{"compound": "cadmium zinc sulfide CdZn3S4", "space_group": "Cm, No. 8", "system": "neutral S vacancy defect (site 3 of 4), 32-atom cell, chemical potentials of the pure elements", "method": "DFT (r2SCAN)", "formation energy [eV]": 4.3}
{"compound": "strontium gold bismuth oxide Sr2AuBiO6", "space_group": "C2/m, No. 12", "system": "neutral Au vacancy defect, 50-atom cell, chemical potentials of the pure elements", "method": "hybrid DFT (HSE06)", "formation energy [eV]": 5.5}
{"compound": "HfMn4Ga", "space_group": "F-43m", "system": "neutral C interstitial, 24-atom cell, from the pure elements", "method": "DFT (PBEsol)", "formation energy [eV]": 1.1}
{"compound": "IN3Rb2", "space_group": "P4/mbm, No. 127", "method": "DFT (r2SCAN)", "volume [Å³ per atom]": 27}
{"compound": "intermetallic Mg5Ni (110)", "space_group": "P4/mmm, No. 123", "system": "8.8 Å thick", "method": "r²SCAN+rVV10", "surface energy [J/m²]": 1.0}
{"compound": "hafnium rhodium silicide HfRhSi", "space_group": "Pnma, No. 62", "method": "DFT (r2SCAN)", "lattice constant a [Å]": 6.488, "lattice constant b [Å]": 3.900, "lattice constant c [Å]": 7.408}
{"compound": "TiSe2O6", "space_group": "R3", "system": "V substituting for Ti, 1 in 4", "method": "HSE06+D3(BJ)", "computed gap between filled and empty levels [eV]": 2.750, "net spin moment of the cell [μB]": 1, "largest spin moment on one atom [μB]": 0.976}
{"compound": "barium trisulfide (BaS3)", "space_group": "Aea2, No. 41", "system": "(100) slab, 6.8 Å thick", "method": "DFT (PBEsol)", "computed smallest direct gap [eV]": 1.136, "expt.": "BaS3 (P-421m): optical gap 2.6 eV (give or take 0.1, at room temperature, from a Tauc plot of transmittance, on a polycrystalline film)"}
{"compound": "intermetallic Ti3Mo3PtAl", "space_group": "R3, No. 146", "system": "Cd atom occupying an Al lattice site, substituted fraction x = 1/4", "method": "DFT (PBEsol)", "density of states within about 0.4 eV of the Fermi level [states/eV per atom]": 0.931}
{"compound": "Na2AuCoO4", "space_group": "Amm2", "system": "(010) surface, 3.6 Å film", "method": "hybrid DFT (HSE06)", "remark": "not the ground state", "computed band gap [eV]": 3.7}
{"compound": "magnesium ruthenium hydride Mg2RuH6", "space_group": "Fm-3m, No. 225", "system": "(111) slab, 11.4 Å thick", "method": "HSE12", "electron affinity [eV]": 1.5}
{"compound": "orthorhombic copper germanate", "system": "Mg atom occupying a Ge lattice site, substituted fraction x = 1/6", "method": "revPBE0", "remark": "not the ground state; doubtful", "computed widest gap near the Fermi level [eV]": 1.847, "expt.": "undoped CuGeO3 (Pmma): optical gap 3.5 eV (roughly, at an unstated temperature, from the absorption edge)"}
{"compound": "Re3S4SnTe4", "space_group": "R3m, No. 160", "system": "Se atom occupying a S lattice site (next to 3 Re), substituted fraction x = 1/16", "method": "PET-OMat-S (machine-learned potential)", "substitution energy [eV]": 0.4}
{"compound": "HfP2S6", "space_group": "Fdd2", "system": "Si substituting for P, 1 in 8", "method": "DFT (PBEsol)", "substitution energy [eV]": 0.3}
{"compound": "beta-MoGe2", "space_group": "I4/mmm", "system": "Na substituting for Ge, 1 in 18", "method": "DFT (r2SCAN)", "density of states within about 0.4 eV of the Fermi level [states/eV per atom]": 0.367}
{"compound": "intermetallic TaFe4Al3", "space_group": "P4/mmm, No. 123", "method": "DFT (PBEsol)", "formation energy [eV per atom]": -0.4}
{"compound": "intermetallic CoPtZn2", "space_group": "Fm-3m, No. 225", "system": "Ga atom occupying a Zn lattice site, substituted fraction x = 1/16", "method": "hybrid DFT (HSE06)", "remark": "doubtful", "density of states within about 0.4 eV of the Fermi level [states/eV per atom]": 0.290}
{"compound": "molybdenum cobalt nickel silicide Mo2CoNiSi2", "space_group": "R3m, No. 160", "system": "Sn atom occupying a Si lattice site (4-fold site), substituted fraction x = 1/8", "method": "vdW-DF2", "density of states within about 0.4 eV of the Fermi level [states/eV per atom]": 0.961}
{"compound": "lithium cadmium borate (LiCdBO3)", "space_group": "P-1, No. 2", "method": "SevenNet-0 (machine-learned potential)", "formation energy [eV per atom]": -2.0}
{"compound": "MgZn7S4Se4", "space_group": "P3m1", "method": "DFT (r2SCAN)", "formation energy [eV per atom]": -1.0}
{"compound": "ClKO2", "space_group": "Cmcm, No. 63", "method": "r²SCAN+D3(BJ)-ATM", "computed widest gap near the Fermi level [eV]": 2.577, "computed gap between filled and empty levels [eV]": 2.577}
{"compound": "Fe3CoNi", "space_group": "P4mm", "method": "DFT (PBEsol)", "magnetic moment [μB per atom]": 1.7}
{"compound": "rubidium tantalum chloride Rb2TaCl6", "space_group": "Fm-3m, No. 225", "system": "(111) slab, 17.2 Å thick", "method": "PET-MAD-S 1.6 (machine-learned potential)", "surface energy [J/m²]": 0.1}
{"compound": "intermetallic La3Ru", "space_group": "Pnma, No. 62", "system": "Os atom occupying a Ru lattice site, substituted fraction x = 1/8", "method": "AM05", "density of states within about 0.4 eV of the Fermi level [states/eV per atom]": 1.148}